Simulation summary

compound; symmetry; case; theory; remark; highest-frequency Γ mode without LO–TO splitting [1/cm]; observed
Sr2Pd2Ag; Immm; +1.5% shear strain between [010] and [100]; PBEsol; without LO-TO splitting; 170; -
InZr2N MAX phase; -; -; PET-OMAD-S (machine-learned potential); without LO-TO splitting; 518; -
InMoHf2; P4/mmm; 2 GPa; r2SCAN; without LO-TO splitting; 202; -
ordered In0.6Al0.4P0.2As0.8; R3m; -; r2SCAN; without LO-TO splitting; 371; -
chalcopyrite MgSiN2; -; -; r2SCAN; without LO-TO splitting; 887; MgSiN2 (wurtzite-derived orthorhombic, Pna21): highest zone-centre phonon = 1026 cm⁻¹ (powder, Raman)
SnAlMg2; I4/mmm; -; LDA; without LO-TO splitting; 251; -
NaBTiO4; I-4; -; PET-OMat-S (machine-learned potential); without LO-TO splitting; 944; -
ordered Cd0.25Zn0.75Se0.75Te0.25; R3m; with the lattice vectors of MgZn3Se3Te; PET-MAD-S 1.6 (machine-learned potential); without LO-TO splitting; 238; -
MgCd2S2Te; P3m1; -; r2SCAN; without LO-TO splitting; 303; -
SnGaAlI6; R3; under uniaxial strain of -0.5% in the [1-100] direction; PET-OMat-S+D3(BJ) (machine-learned potential); without LO-TO splitting; 365; -
BiSn2Ca; P4/mmm; -; SOGGA; without LO-TO splitting; 180; -
HfPt2In; P4/mmm; -; PET-MAD-S 1.6 (machine-learned potential); "doubtful: it relaxed to a cell whose proportions differ from the given one's by over 8%; without LO-TO splitting"; 187; -
Au2ScInSi2; P-6m2; -; HSE06; without LO-TO splitting; 315; -
HgZn2AgMg2; C2/m; +2.25% isotropic strain within the (001) plane; r2SCAN; without LO-TO splitting; 235; -
WHfSi; Pnma; -; r2SCAN; without LO-TO splitting; 418; -
ordered SnS1.5Se0.25Te0.25; R3m; -; PBEsol; without LO-TO splitting; 299; -
SnLa2MgO6; R-3; -; B3LYP; without LO-TO splitting; 662; SnLa2MgO6 (P21/c): highest zone-centre phonon = 668.6 cm⁻¹ (powder, Raman)
orthorhombic perovskite ScLaO3; -; under uniaxial strain of -1.2% in the [010] direction; r2SCAN+D3(BJ)-ATM; without LO-TO splitting; 682; -
HgPbS2; Pmc21; -; PET-OMat-S (machine-learned potential); without LO-TO splitting; 275; -
Pt2ZrS4Te2; P3m1; on the lattice of Hf2ZrS4Te2; rVV10; without LO-TO splitting; 298; -
GaCu4Fe3; P4/mmm; -; r2SCAN; without LO-TO splitting; 267; -
SnAg2MgS4; P-42m; (001)-plane biaxial strain: -3%, cell clamped out of plane; HSE06; without LO-TO splitting; 383; -
Ba4N2FBr; R-3m; -; HSE06; without LO-TO splitting; 427; -
PbCaSO6; P312; -; PBEsol; without LO-TO splitting; 695; -
Al2PtMo; P4/mmm; -; LDA; "doubtful: differences from other cells or methods may come from unequal k-meshes, smearings or other settings; without LO-TO splitting"; 368; -
Rh10ScZr; C2/m; -; PET-OMAD-S (machine-learned potential); without LO-TO splitting; 256; -
Rh2Sn3Pb; Fmm2; at 12 GPa; PET-MAD-S 1.6 (machine-learned potential); without LO-TO splitting; 245; -
InCuBe2Te4; I-42m; -; LDA; without LO-TO splitting; 464; -
EuAgMgCa; F-43m; -; SOGGA; "not the ground state; without LO-TO splitting"; 209; -
ordered HgGe0.5Si0.5Sb2; I-4; -; MACE-MPA-0 (machine-learned potential); without LO-TO splitting; 268; -
CuIn4P4Se; R3m; -; r2SCAN; without LO-TO splitting; 328; -
Mg2BaAs2; I4/mmm; -; r2SCAN; without LO-TO splitting; 308; -